DFT results

PET-OMAD-S (machine-learned potential) gives N-phase sodium niobate a mean atomic volume of 12.0 A^3/atom. In the lab, it shows a volume of 11.93 Å³/atom (84 K, diffraction).

SCAN predicts that cubic boron arsenide (F-43m) (biaxially strained by +3% in the (001) plane) has a mean atomic volume of 14.3 A^3/atom. Measurements on unstrained BAs (F-43m) find a volume of 13.63 Å³/atom (diffraction).

GGA-PBEsol predicts that LiMgRhSn (F-43m) has a volumetric mass density of 6.574 g cm⁻³, a nearest-neighbor distance averaged over all atoms of 2.748 angstrom, a unit cell dimension a of 6.345 angstrom and an average distance from the Rh site to its 8 nearest neighbors of 2.748 angstrom.

GGA-PBEsol predicts that YScGaN₃ (P3m1) (biaxially strained by -1.5% in the (0001) plane) has a (0001) out-of-plane strain of 0.790 %.